Computed values

We ran revPBE on B2 PdAl (#221) and found that its density of states within about 0.2 eV of the Fermi energy is 0.323 states/eV per atom and its average v_F is 9.852 10⁵ m/s. We ran rVV10 on β-iron(II) telluride and found that its density of states within about 0.2 eV of the Fermi energy is 0.643 states/eV per atom, its average v_F is 2.756 10⁵ m/s, its spin polarisation near the Fermi level is 29.04 % and its largest local magnetic moment (spin contribution) is 1.990 μ_B. As measured, it has an ordered moment of 2 μB (for Fe, approximate, slightly off-stoichiometric). We ran PBEsol on KHgCl3 (Pm-3m) (at 2 GPa) and found that its density of states within about 0.2 eV of the Fermi energy is 0.088 states/eV per atom. When B1 lanthanum arsenide (under biaxial strain of +1.5% in the (001) plane) is calculated with PBE+SOC (remark: doubtful), the density of states within about 0.2 eV of the Fermi energy is 0.088 states/eV per atom. When orthorhombic MnFePtPd5 (#47) is calculated with PBEsol, the density of states within about 0.2 eV of the Fermi energy is 0.778 states/eV per atom, the spin polarisation near the Fermi level is -11.38 % and the largest local magnetic moment (spin contribution) is 3.847 μ_B. We ran LDA on tetragonal GaSb (gallium antimonide) (#123) (fixed AlSb cell) and found that its density of states within about 0.2 eV of the Fermi energy is 0.518 states/eV per atom and its average v_F is 12.88 10⁵ m/s. When orthorhombic Pt5Ni3 (#35) (under biaxial strain of +2% in the (100) plane) is calculated with PBE, the density of states within about 0.2 eV of the Fermi energy is 1.628 states/eV per atom, the spin polarisation near the Fermi level is -52.50 %, the largest local magnetic moment (spin contribution) is 0.881 μ_B, the total energy per atom referenced to zero strain is 12.66 meV atom⁻¹ and the mean in-plane stress (negative in compression) is 7.064 GPa. When TlNbGe2 (P63mc) is calculated with r2SCAN, the density of states within about 0.2 eV of the Fermi energy is 0.462 states/eV per atom. We ran WC on TiFeO3 (R3c) and found that its density of states within about 0.2 eV of the Fermi energy is 0.397 states/eV per atom, its spin polarisation near the Fermi level is -99.99 % and its largest local magnetic moment (spin contribution) is 3.387 μ_B. Experiment gives TiFeO3 (R-3) an ordered moment of 4 μB (for Fe, approximate, neutron diffraction). When tetragonal WNb3 (#123) (+1.6% biaxial strain in (100), no Poisson relaxation) is calculated with PW91, the density of states within about 0.2 eV of the Fermi energy is 1.197 states/eV per atom, the total energy per atom referenced to zero strain is 11.12 meV atom⁻¹ and the mean in-plane stress (negative in compression) is 6.240 GPa. We ran PBE+SOC on B2 YZn (Pm-3m) (at 2 GPa) and found that its density of states within about 0.2 eV of the Fermi energy is 1.125 states/eV per atom and its average v_F is 2.975 10⁵ m/s. We ran r²SCAN+SOC on CsCl-type AuZn (under 10 GPa pressure) and found that its density of states within about 0.2 eV of the Fermi energy is 0.218 states/eV per atom and its average v_F is 15.04 10⁵ m/s. We ran PBE on PdPb2 (I4/mcm) (+1% biaxial strain in the (001) plane, other dimensions held) and found that its density of states within about 0.2 eV of the Fermi energy is 0.523 states/eV per atom, its total energy per atom referenced to zero strain is 2.322 meV atom⁻¹ and its mean in-plane stress (negative in compression) is 1.440 GPa. We ran PBE on Ni (Im-3m) and found that its density of states within about 0.2 eV of the Fermi energy is 1.706 states/eV per atom, its average v_F is 2.547 10⁵ m/s, its spin polarisation near the Fermi level is -75.03 % and its largest local magnetic moment (spin contribution) is 0.622 μ_B. As measured, Ni (Fm-3m) has an ordered moment of 0.62 μB (for Ni, neutron scattering). When orthorhombic ordered WGe0.5Si1.5 (#38) (under biaxial strain of +1.5% in the (100) plane) is calculated with PBE+SOC, the density of states within about 0.2 eV of the Fermi energy is 0.135 states/eV per atom. When Heusler Co2MnSb (Fm-3m) is calculated with WC (remark: doubtful), the density of states within about 0.2 eV of the Fermi energy is 0.491 states/eV per atom and the spin polarisation near the Fermi level is -8.97 %. We ran r2SCAN on SrSnGe2 (P4/mmm) (at 0.5 GPa) (remark: doubtful) and found that its density of states within about 0.2 eV of the Fermi energy is 0.496 states/eV per atom and its average v_F is 6.031 10⁵ m/s. We ran LDA on rhombohedral CrRuCl3Br3 (#146) and found that its density of states within about 0.2 eV of the Fermi energy is 0.788 states/eV per atom, its spin polarisation near the Fermi level is 86.37 % and its largest local magnetic moment (spin contribution) is 2.606 μ_B. We ran PBEsol on trigonal Ta3Re7 (#156) and found that its density of states within about 0.2 eV of the Fermi energy is 0.930 states/eV per atom. We ran RPBE on orthorhombic CrFeB2 (#26) and found that its density of states within about 0.2 eV of the Fermi energy is 0.756 states/eV per atom, its spin polarisation near the Fermi level is 1.28 % and its largest local magnetic moment (spin contribution) is 1.657 μ_B. When MgCdTe2 (P4/mmm) is calculated with revPBE, the density of states within about 0.2 eV of the Fermi energy is 0.225 states/eV per atom and the average v_F is 4.270 10⁵ m/s. When rhombohedral Ta2Nb2WC5 (#166) (under biaxial strain of -2% in the (0001) plane) is calculated with PBEsol (remark: doubtful: the k-mesh, or the interpolation on it, may be too coarse), the density of states within about 0.2 eV of the Fermi energy is 0.345 states/eV per atom. We ran PBE on cubic BaIn (#221) and found that its density of states within about 0.2 eV of the Fermi energy is 0.832 states/eV per atom and its average v_F is 4.992 10⁵ m/s. We ran revPBE on RhCuAl4 (P4/mmm) and found that its density of states within about 0.2 eV of the Fermi energy is 0.464 states/eV per atom. We ran LDA on tetragonal MoCoNiSi6 (#107) and found that its density of states within about 0.2 eV of the Fermi energy is 0.347 states/eV per atom. When cubic Fe7Co (#229) (-1% uniaxial strain parallel to [110]) is calculated with PBE, the density of states within about 0.2 eV of the Fermi energy is 0.748 states/eV per atom, the spin polarisation near the Fermi level is 25.71 %, the largest local magnetic moment (spin contribution) is 2.441 μ_B, the total energy per atom referenced to zero strain is 0.953 meV atom⁻¹ and the uniaxial stress (+ tensile, − compressive) is -2.375 GPa. When monoclinic MoPtS4 (#12) is calculated with optB88-vdW, the density of states within about 0.2 eV of the Fermi energy is 0.526 states/eV per atom. When rhombohedral HgRuP2 (#160) is calculated with PBEsol, the density of states within about 0.2 eV of the Fermi energy is 0.755 states/eV per atom and the average v_F is 3.905 10⁵ m/s. We ran rSCAN on L10 PdMn (#123) (remark: not the ground state) and found that its density of states within about 0.2 eV of the Fermi energy is 0.310 states/eV per atom, its average v_F is 8.188 10⁵ m/s, its spin polarisation near the Fermi level is -17.27 % and its largest local magnetic moment (spin contribution) is 4.050 μ_B. Experiment gives PdMn (CuAuI type, P4/mmm) an ordered moment of 4.4 μB (for Mn, 298 K, neutron diffraction). We ran LDA on hexagonal TiAs (titanium arsenide) (#194) and found that its density of states within about 0.2 eV of the Fermi energy is 0.470 states/eV per atom. When rhombohedral Ti4WC5 (#166) (+1.6% biaxial strain in (0001), no Poisson relaxation) is calculated with PBE, the density of states within about 0.2 eV of the Fermi energy is 0.266 states/eV per atom, the total energy per atom referenced to zero strain is 10.36 meV atom⁻¹ and the mean in-plane stress (negative in compression) is 9.941 GPa. When ψ-Au3In2 (under biaxial strain of -1% in the (0001) plane) is calculated with PBE+D3, the density of states within about 0.2 eV of the Fermi energy is 0.295 states/eV per atom.